formula & symmetry & case & method & result & experiment \\
\hline
RbGeI3 & #161 & - & a fit to the RPA's screening (on r2SCAN's bands) & screening parameter 1.05 Å⁻¹ & - \\
AuSrGe & #187 & - & DFT (r2SCAN) & ρ_calc 7.83 g/cm^3; decomposition energy (negative if stable) -3 meV atom⁻¹; atomisation energy per atom 3.77 eV atom⁻¹; DOS at E_F 0.47 per eV per atom & - \\
tolovkite (IrSbS) & - & - & r2SCAN+rVV10 & atomic volume 18.5 Å^3/atom & IrSbS (Pca21): volume 18.23 Å³/atom (diffraction) \\
ThCl4 & I41/amd & compare: structure & DFT (LDA) & LDA equilibrium volume 25.49 Å^3/atom; LDA formation energy -2.415 eV atom⁻¹ & volume 26.98 Å³/atom (diffraction), formation enthalpy -1186.2 kJ/mol, or -2.4588 eV/atom (298 K) \\
Cd2LuLa & #225 & - & DFT (PBEsol) & logarithmically averaged phonon energy ħω_log 7.2 meV; λ_L (clean limit) 78 nm; clean-limit coherence length 107 nm; superconducting gap anisotropy on the Fermi surface 76 %; twice the first moment of the Eliashberg function α²F(ω) 63 meV² & - \\
MoS3 & #2 & - & r2SCAN+rVV10 & atomic volume 21.0 Å^3/atom & - \\
Lu2CaPo4 & #74 & - & r2SCAN+rVV10 & ρ_calc 8.30 g/cm^3; decomposition energy (negative if stable) 18 meV atom⁻¹; atomisation energy per atom 4.33 eV atom⁻¹ & - \\
Ga4BaB5 & #123 & - & DFT (r2SCAN) & net spin moment 0.00 μB per atom & - \\
WTiNa2O6 & #2 & - & hybrid DFT (HSE06) & ε_∞ 3.54; min ω_opt(Γ) 72 cm-1; highest zone-centre vibrational frequency including the LO shift 900 cm-1 & - \\
C15 CaPd2 & Fd-3m & - & DFT (r2SCAN) & bulk resistivity at room temperature 21.3 μΩ-cm & - \\
MgTeCl6 & #163 & - & r2SCAN+rVV10 & ρ_calc 2.89 g/cm^3; decomposition energy (negative if stable) 27 meV atom⁻¹; atomisation energy per atom 2.83 eV atom⁻¹ & - \\
β-PbLi & #221 & - & DFT (r2SCAN) & bulk modulus 35 GPa & - \\
MoSeS & #187 & - & r2SCAN+D4 & net spin moment 0.00 μB per atom & - \\
Ga3Pt2 & #164 & - & DFT (r2SCAN) & width of the photon-energy range with indefinite permittivity 0.00 eV; C* 4; L* colour parameter 76; a* value -4; yellowness (b*) -1; minimum principal-axis plasma energy ħω_p,min 4.09 eV & - \\
Sm3SnC & Pm-3m & - & PBEsol, quasi-harmonic to first order & direction-averaged linear CTE at 300 K from PBEsol 7.7 ×10⁻⁶ K⁻¹; average α_L (PBEsol, 300–1000 K) 8.2 ×10⁻⁶ K⁻¹; average Grüneisen parameter at 300 K (PBEsol) 1.17 & - \\
AlFeO3 & #161 & - & r2SCAN+U & net spin moment 0.00 μB per atom & AlFeO3 (orthorhombic, Pna21): saturation moment per atom 0.08 μB (powder, approximate, spontaneous magnetization per Fe) \\